Computed values

Fe3CoPdNi (P3m1); MS-PBEl; density of states within about 0.2 eV of the Fermi energy: 0.663 states/eV per atom; DOS spin polarization near E$_F$: -61.41 %; maximum atom-resolved spin moment: 2.790 μB
AlCu$_2$Au (P4/mmm); TM; density of states within about 0.2 eV of the Fermi energy: 0.305 states/eV per atom; mean magnitude of the group velocity on the Fermi surface: 10.69 10⁵ m/s
Ag$_4$RbFr$_3$ (Pmmm); HSE06; density of states within about 0.2 eV of the Fermi energy: 0.060 states/eV per atom
NiMnBaP$_2$ (I$\bar{4}$m2), +4.5% shear strain between [001] and [100]; HSE06; density of states within about 0.2 eV of the Fermi energy: 0.248 states/eV per atom
NiMn$_6$As$_2$ (P$\bar{6}$2m); r2SCAN; density of states within about 0.2 eV of the Fermi energy: 0.756 states/eV per atom; DOS spin polarization near E$_F$: -48.01 %; maximum atom-resolved spin moment: 3.503 μB
PdCo (Pm$\bar{3}$m); AM05; density of states within about 0.2 eV of the Fermi energy: 1.671 states/eV per atom; mean magnitude of the group velocity on the Fermi surface: 2.345 10⁵ m/s; DOS spin polarization near E$_F$: -87.92 %; maximum atom-resolved spin moment: 1.945 μB [experiment: PdCo (alloy, Fm-3m): ordered moment 2 μB (for Co, neutron diffuse scattering)]
Ni$_6$SiSb (P4/mmm); LDA; density of states within about 0.2 eV of the Fermi energy: 0.520 states/eV per atom
La4SnSe3 (I4/mmm); r2SCAN-L; density of states within about 0.2 eV of the Fermi energy: 0.460 states/eV per atom
MoV$_2$S$_4$Se$_2$ (P3m1); OFR2; density of states within about 0.2 eV of the Fermi energy: 0.284 states/eV per atom; DOS spin polarization near E$_F$: -47.25 %; maximum atom-resolved spin moment: 0.911 μB
Y3RhZn2 (P4/mmm); PBEsol+SOC (remark: doubtful); density of states within about 0.2 eV of the Fermi energy: 0.790 states/eV per atom
SnNiMn (F$\bar{4}$3m); r2SCAN; density of states within about 0.2 eV of the Fermi energy: 0.600 states/eV per atom; mean magnitude of the group velocity on the Fermi surface: 5.731 10⁵ m/s; DOS spin polarization near E$_F$: -16.77 %; Voigt–Reuss–Hill shear modulus: 45.30 GPa; Hill-averaged Young's modulus: 118.4 GPa; elastic stiffness constant C$_{11}$: 163.0 GPa
InAu (Pnma); rMS-RPBEl; density of states within about 0.2 eV of the Fermi energy: 0.273 states/eV per atom
Cu$_2$Ni (Cmmm), on the lattice of NiAu2; r2SCAN; density of states within about 0.2 eV of the Fermi energy: 1.073 states/eV per atom
PtNiPdSi$_2$ (Pmc2$_1$); r2SCAN+SOC; density of states within about 0.2 eV of the Fermi energy: 0.142 states/eV per atom
PdPt$_2$TeSe$_5$ (Cm); HSE06 (remark: doubtful); density of states within about 0.2 eV of the Fermi energy: 0.174 states/eV per atom
B2 YAu (Pm$\bar{3}$m); PBEsol; density of states within about 0.2 eV of the Fermi energy: 0.611 states/eV per atom; mean magnitude of the group velocity on the Fermi surface: 6.054 10⁵ m/s
RaVSeO6 (P312), at 6 GPa; r2SCAN; density of states within about 0.2 eV of the Fermi energy: 0.225 states/eV per atom
Co2Pd2GeSi (P4mm); HISS; density of states within about 0.2 eV of the Fermi energy: 0.320 states/eV per atom; DOS spin polarization near E$_F$: 7.49 %; maximum atom-resolved spin moment: 2.273 μB
Cu$_3$Ag (C2/m), -1.2% biaxial strain in the (001) plane; LDA; density of states within about 0.2 eV of the Fermi energy: 0.283 states/eV per atom; mean magnitude of the group velocity on the Fermi surface: 10.42 10⁵ m/s; elastic strain energy: 1.249 meV atom⁻¹; average in-plane stress (tensile positive): -1.583 GPa
Sc$_2$STe$_2$ (R$\bar{3}$m); optB88-vdW; density of states within about 0.2 eV of the Fermi energy: 0.097 states/eV per atom
GaW$_2$C (P6$_3$/mmc), on the lattice of Cr2GaC; r2SCAN; density of states within about 0.2 eV of the Fermi energy: 0.438 states/eV per atom; elastic stiffness constant C$_{11}$: 525.5 GPa; elastic stiffness constant C$_{12}$: 385.8 GPa; elastic stiffness constant C$_{13}$: 572.9 GPa; elastic stiffness constant C$_{33}$: 655.4 GPa; elastic stiffness constant C$_{44}$: 316.7 GPa
Sc$_4$P$_3$S (Cmmm), +1.6% biaxial strain in the (100) plane; vdW-DF-C09; density of states within about 0.2 eV of the Fermi energy: 0.219 states/eV per atom; elastic strain energy: 6.286 meV atom⁻¹; average in-plane stress (tensile positive): 3.351 GPa
NiCo$_7$ (Fm$\bar{3}$m); r2SCAN; density of states within about 0.2 eV of the Fermi energy: 0.826 states/eV per atom; DOS spin polarization near E$_F$: -69.13 %; Voigt–Reuss–Hill shear modulus: 93.10 GPa; Hill-averaged Young's modulus: 243.9 GPa; elastic stiffness constant C$_{11}$: 270.4 GPa; elastic stiffness constant C$_{12}$: 185.6 GPa
Nb3Al (P4/mmm); MS2; density of states within about 0.2 eV of the Fermi energy: 0.683 states/eV per atom